Simulation summary

Na2IrO3 (C2/m) was studied in DFT (PBE) (remark: in its own antiferromagnetic order), where its magnetic moment equals 0.00 μB per atom.
As measured, YVO4 (I41/amd) has a highest zone-centre phonon of 891.1 cm⁻¹ (Raman). YVO4 (I41/amd) was studied in PBE+U (remark: without LO-TO splitting), where its highest zone-center phonon equals 876 cm⁻¹.
Experimentally, YPt (Pnma) has a formation enthalpy of -1.078 eV/atom (powder, direct synthesis calorimetry at 1473 K). Within vdW-DF3-opt2, FeB-type YPt (Pnma) is found to have a formation energy of -1.30 eV per atom.
In experiments on YAlO3 (P63/mmc), a = 3.68, c = 10.52 Å (diffraction). hexagonal YAlO3 (P63/mmc) was studied in SCAN, where its lattice constant a equals 3.448 Å and its lattice constant c equals 11.357 Å.